First-principles data

Ga2Al2PAs3 (Fmm2) by GFN1-xTB (tight binding) → volume 22.5 Å³ per atom
MgPd2Ga (P63/mmc) by MACE-MPA-0 (machine-learned potential) → lowest optical phonon at the zone centre (negative if imaginary) 52.31 cm⁻¹
Ga2Al2P3Sb (R3m), +4.5% [0001]/[1-100] shear strain by HSE06 → calculated band gap 0.86 eV
Ru2AlSi2 (P-3m1) by r2SCAN → density 6.629 g/cm³, mean distance to the nearest neighbour 2.396 Å, lattice constant a 4.099 Å, lattice constant c 4.911 Å, mean distance from the Ru site to its 11 nearest neighbours 2.607 Å
GaIn3As2PSb (Cm) by r2SCAN → density 5.345 g/cm³, mean distance to the nearest neighbour 2.535 Å, lattice constant a 8.579 Å, lattice constant b 8.571 Å, lattice constant c 6.056 Å, β of the conventional cell 90.35 °
Ga3NPSb (P3m1), at 6 GPa by HSE06 → volume 18.5 Å³ per atom
Ba2SrCu3O6 (C2/m), (100) in-plane biaxial strain of +0.8% by r2SCAN (remark: doubtful: the average over energy may be far from the value at the Fermi level itself, and can even change the other way) → density of states within about 0.4 eV of the Fermi level 0.203 states/eV per atom
LaRuGeSi2 (Fmm2) by r2SCAN+SOC → volume 18.7 Å³ per atom
CuO (P4_2/mmc), [100] axis strained uniaxially by -1.6% by HSE06 (remark: without LO-TO splitting) → top optical phonon 520 cm⁻¹ [measured: unstrained CuO (monoclinic tenorite, C2/c): highest zone-centre phonon 633.5 cm⁻¹ (powder, in situ Raman)]
BaSb2Te4 (R-3m) by rVV10 (remark: doubtful: the gap is so narrow that the bands may be inverted) → hole mass (harmonic mean over directions) 0.168 m_e
Pd4GeSi (P4/mmm) by PET-OMat-S (machine-learned potential) → shear modulus (Hill average) 40.62 GPa, Young's modulus (Hill average) 111.1 GPa, elastic constant C11 182.6 GPa, elastic constant C12 128.1 GPa, elastic constant C13 120.5 GPa, elastic constant C33 163.0 GPa
Ni3Rh (Pm-3m) by HSE06 → bulk modulus 177 GPa